Q: What does PBEsol give for hcp iridium ((11-20) in-plane biaxial strain of +3.6%) (remark: without LO-TO splitting)?
A: The highest zone-center phonon is 160 cm-1.

Task: estimate the MACE-MPA-0 (machine-learned potential) result for Ta2Se3 (P2_1/m) ((100) in-plane biaxial strain of -2.4%) (remark: without LO-TO splitting).
Answer: highest zone-center phonon 243 cm-1

Task: estimate the PBEsol result for HfTiSi2S8 (I-4m2) (-2.25% uniaxial strain along [100]) (remark: without LO-TO splitting).
Answer: highest zone-center phonon 606 cm-1

Task: estimate the r2SCAN result for KLuSe2 (P-3m1) (-2% biaxial strain in the (10-10) plane) (remark: without LO-TO splitting).
Answer: highest zone-center phonon 188 cm-1

Q: What does MACE-MPA-0 (machine-learned potential) give for Ti6Al3C2N (Cm) (biaxially strained by +2.4% in the (010) plane, cell otherwise fixed) (remark: without LO-TO splitting)?
A: The highest zone-center phonon is 612 cm-1.

Q: What does PET-OMat-S (machine-learned potential) give for Hf3Zn2In (P4/mmm) (uniaxial ε_[001] = +1%, ε⊥ = 0) (remark: without LO-TO splitting)?
A: The highest zone-center phonon is 174 cm-1.

Task: estimate the rVV10 result for RuNO2F6 (Cmmm) (at p = 3 GPa) (remark: doubtful: it relaxed to a cell whose proportions differ from the given one's by over 8%; without LO-TO splitting).
Answer: highest zone-center phonon 2322 cm-1

Q: What does rev-vdW-DF2 give for Ta3In (P4/mmm) (remark: without LO-TO splitting)?
A: The highest zone-center phonon is 180 cm-1.

Task: estimate the PBEsol result for ordered Ga0.375Al0.625Sb (R3m) (remark: without LO-TO splitting).
Answer: highest zone-center phonon 325 cm-1

Task: estimate the HSE06 result for AlGa3AsSb3 (Pmm2) (remark: without LO-TO splitting).
Answer: highest zone-center phonon 339 cm-1

Q: What does r2SCAN give for ordered CuTe0.5S0.5 (Cmc2_1) (same cell size and shape as Ag2TeS) (remark: doubtful: a control may not isolate what it is meant to, or may not be quite as described; without LO-TO splitting)?
A: The highest zone-center phonon is 292 cm-1.

Task: estimate the PBEsol result for MoCr8 (I4/mmm) (remark: without LO-TO splitting).
Answer: highest zone-center phonon 359 cm-1

Q: What does PET-OMat-S (machine-learned potential) give for Ga2GeS (I-42d) (at p = 4 GPa) (remark: without LO-TO splitting)?
A: The highest zone-center phonon is 300 cm-1.

Q: What does r2SCAN give for WMoSiGe3 (Cm) (uniaxial strain ∥ [100]: -0.5%) (remark: without LO-TO splitting)?
A: The highest zone-center phonon is 355 cm-1.

Q: What does HISS give for LiFeF4 (I-4) (remark: without LO-TO splitting)?
A: The highest zone-center phonon is 654 cm-1.

Q: What does PBEsol give for Y2CoSn3 (Cm) (remark: without LO-TO splitting)?
A: The highest zone-center phonon is 265 cm-1.

Task: estimate the r2SCAN result for PdSn4 (Ccce) (remark: without LO-TO splitting).
Answer: highest zone-center phonon 157 cm-1

Q: What does PBEsol give for rock-salt PbTe (Fm-3m) (+1.2% uniaxial strain along [111]) (remark: without LO-TO splitting)?
A: The highest zone-center phonon is 45 cm-1.
When unstrained PbTe (rocksalt, Fm-3m) is measured, the highest zone-centre phonon is 31.46 cm⁻¹ (296 K, inelastic neutron scattering).

Q: What does PBEsol give for Sc2S2Se (Immm) (remark: without LO-TO splitting)?
A: The highest zone-center phonon is 327 cm-1.

Task: estimate the PBEsol result for La3As2Bi (P-3m1) (remark: without LO-TO splitting).
Answer: highest zone-center phonon 171 cm-1

Task: estimate the PET-OMat-S (machine-learned potential) result for ScAgNiSn (F-43m) (remark: without LO-TO splitting).
Answer: highest zone-center phonon 207 cm-1

Q: What does PBEsol give for half-Heusler TiIrAs (at p = 2 GPa) (remark: without LO-TO splitting)?
A: The highest zone-center phonon is 261 cm-1.

Task: estimate the PBEsol result for FePdCu2 (P4mm) (remark: without LO-TO splitting).
Answer: highest zone-center phonon 266 cm-1

Q: What does PBEsol give for FrCsAt2 (P4/mmm) (biaxially strained by +1.6% in the (001) plane, cell otherwise fixed) (remark: without LO-TO splitting)?
A: The highest zone-center phonon is 49 cm-1.